We ran PBE+D3(BJ) on MoReS3Se (space group P3m1, no. 156) and found that its cell volume per atom is 17.6 A^3/atom.

When TiGe (space group R-3m, no. 166) (constrained to the PbGe lattice) is calculated with LDA, the magnetic moment is 0.39 μ_B/atom.

When ScMn4AlO7 (space group P63/mmc) is calculated with PBE+U, the cell volume per atom is 12.7 A^3/atom.

We ran r²SCAN on HfCo2 (space group Fd-3m) (remark: doubtful; without LO-TO splitting) and found that its highest Γ-point phonon frequency is 345 1/cm.

We ran LDA on ordered Mg0.5Zn0.5O (space group P3m1, no. 156) and found that its relative total energy (Pmmn phase taken as zero) is 15.03 meV atom⁻¹.

When CoCu (space group P2/m, no. 10) is calculated with GGA-PBEsol, the electronic density of states near the Fermi level (within about 0.2 eV) is 0.890 states/eV per atom, the spin polarization around the Fermi energy is -61.41 % and the largest atomic spin magnetic moment is 1.538 μ_B.

We ran r2SCANh on an isolated sheet of InCl3 (indium(III) chloride) and found that its ionization potential (IP) is 9.11 eV.

We ran GGA-PBEsol on ZrNi3 (space group Pm-3m) and found that its incompressibility is 192 GPa.

When LaBiAl2O6 (space group P4/mmm, no. 123) (constrained to the LaYAl2O6 lattice) is calculated with r²SCAN, the mean nearest-neighbour (NN) spacing is 2.018 Å and the ⟨d⟩ from the Bi site to its 12 NNs is 2.638 Å.

We ran LDA on AlB2N3 (space group Cm) (+2.4% biaxial strain in the (001) plane, other dimensions held) and found that its hole effective mass m_h* harmonically averaged over directions is 1.035 m₀, its strain-induced change in total energy is 25.13 meV atom⁻¹ and its average in-plane normal stress (+ tensile, − compressive) is 18.31 GPa.

We ran GGA-PBEsol on IrAl2 (space group P4/mmm, no. 123) (uniaxial ε_[110] = +1.5%, ε_⊥ = 0) and found that its mean nearest-neighbour (NN) spacing is 2.561 Å, its shortest Al nearest-neighbour distance is 2.561 Å and its maximum first-shell Al–neighbour separation r_max is 3.056 Å.

We ran GGA-PBE on Sr3Ti2PbO9 (space group P4/mmm, no. 123) and found that its effective mass of electrons is 0.30 m₀.

When PbHf2SiO8 (space group P2, no. 3) (constrained to the SnHf2SiO8 lattice) is calculated with GGA-PBE, the mean nearest-neighbour (NN) spacing is 1.906 Å and the ⟨d⟩ from the Pb site to its 6 NNs is 2.145 Å.

When LaScTa2O8 (space group Cm) is calculated with GGA-PBEsol, the unit-cell parameter a is 14.95 Å, the b-axis lattice constant is 3.896 Å, the unit cell dimension c is 5.496 Å, the crystallographic density D_x is 7.009 g/cm3, the mean nearest-neighbour (NN) spacing is 1.980 Å and the conventional-cell β is 94.08 degrees.

When In2PSb (space group P3m1) is calculated with r²SCAN, the lowest optical phonon frequency at Γ (imaginary shown as negative) is 39.54 1/cm.

When TiVCu3Cd3 (space group P4mm, no. 99) is calculated with GGA-PBEsol, the computed bandgap is 0.00 eV.

When ZrSi3O8 (space group P2/m, no. 10) is calculated with SevenNet-0 (machine-learned potential), the cell volume per atom is 9.2 A^3/atom.

When Na2BaMgPNO8 (space group P3, no. 143) ([11-20] axis strained uniaxially by +1.2%) is calculated with PBE0@PBE, the computed minimum direct energy gap is 7.337 eV.

When SiC (silicon carbide) (space group Pmma, no. 51) is calculated with r²SCAN, the electronic density of states near the Fermi level (within about 0.2 eV) is 0.197 states/eV per atom and the average v_F is 8.152 10⁵ m/s.

We ran MACE-MPA-0 (machine-learned potential) on Mn2RuNbO6 (space group R3, no. 146) (remark: not the ground state; without LO-TO splitting) and found that its highest Γ-point phonon frequency is 654 1/cm.

We ran HSEsol on ordered Ga0.75Al0.25As (space group P3m1, no. 156) ([0001] axis strained uniaxially by -0.75%) and found that its computed minimum direct energy gap is 1.370 eV. Experimentally, Ga0.75Al0.25As (alloy, F-43m) has a band gap of 1.81 eV (film, 300 K, direct, reflectivity).

We ran PET-OMAD-S (machine-learned potential) on ordered Hf0.4Zr0.6N (space group R-3m, no. 166) and found that its modulus of rigidity (Hill average) is 143.8 GPa, its Hill-averaged Young's modulus is 362.6 GPa, its elastic tensor component C11 is 432.5 GPa, its elastic tensor component C12 is 139.7 GPa, its elastic tensor component C13 is 185.8 GPa and its elastic tensor component C33 is 385.1 GPa.

We ran GGA-PBEsol on zinc-blende ZnS (space group F-43m, no. 216) and found that its cell volume per atom is 19.2 A^3/atom. In the lab, ZnS (F-43m) shows a volume of 19.78 Å³/atom (diffraction).

When InGa2P2As (space group I-4m2, no. 119) is calculated with PET-OMat-S (machine-learned potential), the cell volume per atom is 23.6 A^3/atom.

When Cu (space group Fm-3m) is calculated with LDA, the incompressibility is 201 GPa. When it is measured, the bulk modulus is 140 GPa (fcc).

We ran GGA-PBE on orthorhombic nickel germanide (space group Pnma, no. 62) (+1% biaxial strain parallel to (010)) and found that its unit-cell parameter a is 5.445 Å, its b-axis lattice constant is 3.443 Å, its unit cell dimension c is 5.896 Å, its crystallographic density D_x is 7.892 g/cm3, its mean nearest-neighbour (NN) spacing is 2.359 Å and its shortest Ni nearest-neighbour distance is 2.359 Å. In experiments on NiGe (Pnma), a = 5.381, b = 3.428, c = 5.811 Å (diffraction, on the paper's own axes).

When ordered LiCl0.5I0.5 (space group R-3m, no. 166) (-3.6% biaxial strain parallel to (10-10)) is calculated with PET-MAD-S 1.6 (machine-learned potential), the strain-induced change in total energy is 8.630 meV atom⁻¹ and the average in-plane normal stress (+ tensile, − compressive) is -1.822 GPa.

We ran CHGNet 0.3.0 (machine-learned potential) on In2AlAs2Sb (space group Imm2) (-1% uniaxial strain along [001]) and found that its cell volume per atom is 29.5 A^3/atom.

We ran GGA-PBEsol on orthorhombic molybdenum digermanide and found that its electronic density of states near the Fermi level (within about 0.4 eV) is 0.144 states/eV per atom.

We ran GGA-PBE on NaBiTi2O6 (sodium bismuth titanate) (space group P4mm, no. 99) (remark: doubtful: it includes the strain energy of another functional's geometry) and found that its heat of formation is -2.37 eV atom⁻¹.

When La4Se3 (space group R-3m, no. 166) is calculated with GGA-PBEsol, the crystallographic density D_x is 6.272 g/cm3, the mean nearest-neighbour (NN) spacing is 2.982 Å, the unit-cell parameter a is 4.187 Å, the unit cell dimension c is 41.47 Å and the ⟨d⟩ from the La site to its 6 NNs is 3.255 Å.

We ran GGA-PBEsol on MoB (molybdenum monoboride) (space group I41/amd, no. 141) (+1% biaxial strain parallel to (100)) and found that its cell volume per atom is 10.3 A^3/atom. In the lab, unstrained MoB (I41/amd) shows a volume of 10.23 Å³/atom (diffraction).